Calculated properties

1. (10-10)-oriented Sc4Pd2AuGa surface [R-3m], t_film = 4.0 Å: r²SCAN+SOC work function Φ 3.29 eV
2. tribarium silicate (Ba3SiO5) [I4/mcm], Ge on the Si site (Ge(Si)), 1/8 substitution: r2SCAN calculated largest energy gap near the Fermi level 3.991 eV, calculated energy of the lowest unoccupied state relative to the highest occupied state 3.991 eV
3. (110)-oriented Ti2RuNiSb2 surface [I-42d], t_film = 4.2 Å: HSE06 ionisation energy 4.37 eV
4. ordered Sn0.3Ge0.1Si0.6 [Cm], Pb on the Sn site (Pb(Sn)) (site 1 of 3), 1/9 substitution: LDA substitutional energy 0.68 eV
5. Co3Ni2Ag [P-6m2], (11-20) surface, 7.6 Å film: HISS (remark: doubtful: the cells may be in different spin or electronic states, so their differences needn't come from the stated change) net spin moment 1.30 μB per atom
6. (001)-oriented LaCoBC surface [P4/nmm], t_film = 7.7 Å: vdW-DF-cx (remark: doubtful: it includes the strain energy of another functional's geometry) γ_surf 1.16 J/m2
7. PbO2 [C2/m]: HSE06 (remark: doubtful: it includes the strain energy of another functional's geometry) enthalpy of formation -0.70 eV atom⁻¹ [measured: PbO2 (tetragonal, P42/mnm): formation enthalpy -277.4 kJ/mol (298 K)]
8. (111)-oriented L12 NbRh3 surface, t_film = 11.1 Å: r²SCAN+SOC work function Φ 4.95 eV
9. HfH2Se2 [P-1], neutral vacant Se site (Va(Se)), supercell size: 35 atoms: SCAN (remark: doubtful) calculated largest energy gap near the Fermi level 1.618 eV
10. ordered GaP0.5As0.5 [P21/m], neutral vacant As site (Va(As)), supercell size: 32 atoms: HSE06 calculated largest energy gap near the Fermi level 0.480 eV, calculated energy of the lowest unoccupied state relative to the highest occupied state 0.000 eV [measured: undoped GaP0.5As0.5 (alloy, F-43m): band gap 2.0 eV (300 K)]
11. ordered PbS0.5Se0.25Te0.25 [R-3m]: PBEsol calculated Eg (direct) 0.313 eV
12. nickel disilicide (NiSi2), (311)-cut slab, ≈15 Å thick, Si → Sn substitution at the outermost Si sites: BEEF-vdW work function Φ 4.50 eV